How well do first-principles methods describe C12H12N2O7 (P21212)?

Volume. Calculations give 9.13 Å³/atom with r2SCAN+rVV10. Measurements give 9.60 Å³/atom (296 K, diffraction).